We ran HSE06+D3 on BiLiS2 (R-3m) and found that its calculated VBM–CBM gap is 1.88 eV.

When Fe2OF4 (Amm2) is calculated with r²SCAN+U, the average volume per atom is 13.4 A^3/atom.

We ran DFT (r2SCAN) on Pt2RhFeMn2 (P4/nmm) and found that its E_form is -0.54 eV atom⁻¹.

We ran DFT (r2SCAN) on FeV2B2 (P4/mbm) and found that its ρ is 6.35 g/cm³, its cohesive energy of the solid is 5.96 eV atom⁻¹ and its electronic density of states at the Fermi level N(E_F) is 0.40 per eV per atom.

When Mn3Si2O9H4 (P31m) is calculated with r²SCAN+U+rVV10, the average volume per atom is 10.4 A^3/atom.

When Ba3SiS5 (Pnma) is measured, the volume is 27.44 Å³/atom (diffraction). When Ba3SiS5 (I4/mcm) is calculated with DFT (PBE), the average volume per atom is 27.3 A^3/atom.

When AcLiSiS4 (P3_1) is calculated with HSEsol, the net magnetic moment μ is 0.00 μB/atom.

We ran DFT (r2SCAN) on ZrGe2 (Cmcm) and found that its E_form is -0.63 eV atom⁻¹.

When CoLiCl3 (R3c) is calculated with DFT (r2SCAN), the ρ is 3.05 g/cm³, the energy relative to competing phases is 39 meV/atom and the cohesive energy of the solid is 3.44 eV atom⁻¹.

When titanium trichloride (TiCl3) (C2/c) is calculated with r²SCAN+U+rVV10, the maximum spin polarization of the current over all directions is 0.0 %, the largest altermagnetic band splitting is 0.00 eV and the average altermagnetic spin splitting is 0.000 eV.

We ran DFT (r2SCAN) on SrAuBi (P63/mmc) and found that its E_form is -0.85 eV atom⁻¹.

When Bi2AuAgBa2 (Pmmn) is calculated with DFT (r2SCAN), the average volume per atom is 33.3 A^3/atom.

When Pt5Pb2O12 (R-3) is calculated with r²SCAN+rVV10, the average volume per atom is 15.1 A^3/atom.

We ran PBE force theorem, mean field on MnCoIrSi (F-43m) (transition: Curie) and found that its mean-field T_C from force-theorem exchange parameters is 1229 K.

We ran r²SCAN+rVV10 on Hg4AgO4F (P-1) and found that its E_form is -0.59 eV atom⁻¹.

In experiments on AgAuF4 (I4/mcm), the volume is 15.12 Å³/atom (diffraction). When AgAuF4 (I4/mcm) is calculated with rev-vdW-DF2, the average volume per atom is 15.0 A^3/atom.